{"formula": "Hg3Zn5S5Se3", "sg": "P3m1", "case": "I substituting for Se (next to 4 Hg), 1 in 9", "xc": "HSE", "remark": "doubtful", "total spin moment per cell [μB]": 0.500, "highest spin moment of any atom [μB]": 0.038}
{"formula": "Al2Ga4PAs5", "sg": "No. 146", "xc": "r²SCAN", "cell volume per atom [A^3/atom]": 22}
{"formula": "V-Mo-Pd compound V2MoPd", "sg": "No. 123", "case": "(110) surface, 10.8 Å film", "xc": "PET-OMAD-S (machine-learned potential)", "surface formation energy [J m⁻²]": 2.3}
{"formula": "barium manganese iron phosphide (BaMnFeP2)", "sg": "No. 119", "xc": "DFT-LDA", "remark": "doubtful", "calculated bandgap energy [eV]": 0.0}
{"formula": "francium gold selenide (FrAuSe)", "sg": "No. 63", "case": "Hg_{Au} center, 25% Hg", "xc": "TM", "remark": "doubtful", "calculated maximum bandgap in the neighbourhood of the Fermi energy [eV]": 0.604}
{"formula": "Pb3CdSeTe3", "sg": "Cm", "xc": "HSE", "cell volume per atom [A^3/atom]": 32}
{"formula": "hafnium zirconium nitride (HfZr2N)", "sg": "No. 166", "case": "(11-20) surface, 4.8 Å film", "xc": "GGA-PBEsol", "D(E) averaged from about 0.2 eV below to about 0.2 eV above E_F [states/eV per atom]": 1.034}
{"formula": "Mg4W3TeO16", "sg": "C2", "xc": "HSE", "formation energy per atom [eV atom⁻¹]": -2.3}
{"formula": "Ru3TiSc2Li2O12", "sg": "No. 1", "xc": "r²SCAN", "net magnetization [μB/atom]": 0.3}
{"formula": "Hf2TaS4Te2", "sg": "No. 8", "xc": "HSE06+D3(BJ)", "formation energy per atom [eV atom⁻¹]": -1.2}
{"formula": "majindeite (Mo3Mg2O8)", "case": "Fe_{Mg} center (4-fold site), 1 in 4", "xc": "GGA-PBEsol", "remark": "doubtful: this method may have relaxed the cell to another structure than the given one", "D(E) averaged from about 0.4 eV below to about 0.4 eV above E_F [states/eV per atom]": 0.230, "spin polarization near E_F [%]": -45.00, "highest spin moment of any atom [μB]": 3.339}
{"formula": "KCNSe", "sg": "Pbcm", "case": "(010) surface, 16.7 Å film", "xc": "PET-OMAD-S (machine-learned potential)", "surface formation energy [J m⁻²]": 0.2}
{"formula": "VTe2H", "sg": "No. 160", "case": "two-dimensional crystal, 2 layers", "xc": "rVV10", "calculated minimum direct band gap [eV]": 1.080}
{"formula": "Zr-Ti-Ni compound Zr2Ti3Ni2", "sg": "No. 12", "case": "(010) surface, 9.7 Å film", "xc": "HSE", "E_vac − E_F [eV]": 3.7}
{"formula": "tantalum tungsten molybdenum nitride (TaW3Mo2N6)", "sg": "No. 8", "case": "Vac_{Mo}^× center (site 1 of 2), 36-atom cell, from the pure elements", "xc": "r²SCAN+SOC", "remark": "doubtful: it includes the strain energy of another functional's geometry", "defect formation enthalpy ΔH_f [eV]": -2.2}
{"formula": "Ca-Rh-Al compound Ca2Rh3Al", "sg": "No. 166", "case": "Rh_{Al}^× center, 24-atom cell", "xc": "GGA-PBEsol", "D(E) averaged from about 0.4 eV below to about 0.4 eV above E_F [states/eV per atom]": 0.715}
{"formula": "magnesium lead sulfide (Mg3Pb5S8)", "sg": "No. 38", "case": "Vac_{S}^× center (site 6 of 6), 32-atom cell", "xc": "r²SCAN+rVV10", "calculated maximum bandgap in the neighbourhood of the Fermi energy [eV]": 0.688, "calculated ε(lowest unoccupied) − ε(highest occupied) [eV]": 0.688}
{"formula": "InSb-IV", "sg": "Cmcm", "case": "Ru substituting for In (site 1 of 2), 1 in 12", "xc": "WC", "D(E) averaged from about 0.4 eV below to about 0.4 eV above E_F [states/eV per atom]": 0.465}
{"formula": "hafnium antimonide (Hf2Sb)", "sg": "No. 69", "xc": "SG4", "D(E) averaged from about 0.4 eV below to about 0.4 eV above E_F [states/eV per atom]": 0.649}
{"formula": "Zn6S5Se", "sg": "C2", "case": "(100) surface, 17.2 Å film", "xc": "DFT-LDA", "EA [eV]": 4.1}
{"formula": "TlSe-type In0.5Ga0.5Te", "case": "(100) surface, 16.5 Å film", "xc": "GGA-PBEsol", "calculated bandgap energy [eV]": 0.0}
{"formula": "molybdenum iridium silicide (MoIrSi)", "sg": "No. 62", "case": "Al_{Si} center, 1 in 8", "xc": "GGA-PBEsol", "D(E) averaged from about 0.4 eV below to about 0.4 eV above E_F [states/eV per atom]": 0.728}
{"formula": "Hf2CuGe", "sg": "P21/m", "case": "(010) surface, 11.2 Å film", "xc": "HSEsol", "remark": "doubtful: it includes the strain energy of another functional's geometry", "surface formation energy [J m⁻²]": 2.2}
{"formula": "bismuth selenide", "sg": "No. 167", "xc": "HSEsol", "calculated minimum direct band gap [eV]": 1.503, "experimental value": "Bi2Se3 (quintuple-layer structure, R-3m): band gap 0.3 eV (ARPES)"}
{"formula": "barium platinum arsenide (Ba2Pt8As)", "sg": "No. 8", "case": "K_{Ba} center, 1 in 6", "xc": "r²SCAN", "a-axis length [Å]": 5.588, "unit-cell edge length b [Å]": 18.23, "c [Å]": 4.251, "⟨d⟩ from the doped site to its 17 NNs [Å]": 3.386, "per-atom volume change ΔV/V_0 [%]": -0.702}
{"formula": "Ru-Co-Ni-Al compound RuCo2Ni3Al6", "sg": "No. 10", "case": "(100) surface, 18.1 Å film", "xc": "MS-PBEl", "remark": "doubtful: it includes the strain energy of another functional's geometry", "surface formation energy [J m⁻²]": 2.2}
{"formula": "Fe5Ir", "sg": "P4/mmm", "case": "(101) surface, 10.7 Å film", "xc": "GGA-PBEsol", "net magnetization [μB/atom]": 2.1}
{"formula": "manganese chromium oxide (Mn4CrO8)", "sg": "No. 12", "case": "Ni_{Mn} center (site 2 of 3), 1 in 8", "xc": "r²SCAN", "remark": "not the ground state", "D(E) averaged from about 0.4 eV below to about 0.4 eV above E_F [states/eV per atom]": 0.122, "spin polarization near E_F [%]": 25.02, "total spin moment per cell [μB]": 33, "highest spin moment of any atom [μB]": 4.196}
{"formula": "Tl3TaS3Se", "sg": "R3m", "case": "neutral Tl vacancy, 32-atom cell, from the pure elements", "xc": "HSE", "remark": "doubtful: it includes the strain energy of another functional's geometry", "defect formation enthalpy ΔH_f [eV]": 2.2}
{"formula": "FeCaOSe", "sg": "No. 4", "xc": "GGA-PBEsol", "highest spin moment of any atom [μB]": 2.812, "experimental value": "FeCaOSe (Cmc21): ordered moment 3.52 μB (for Fe, 5 K, powder neutron diffraction)"}
{"formula": "ScAgP2Se6", "case": "sheet", "xc": "HSE", "EA [eV]": 3.6}
{"formula": "Y-Cu-In compound Y4CuIn", "sg": "No. 11", "case": "(010) surface, 10.4 Å film", "xc": "HSE", "E_vac − E_F [eV]": 2.6}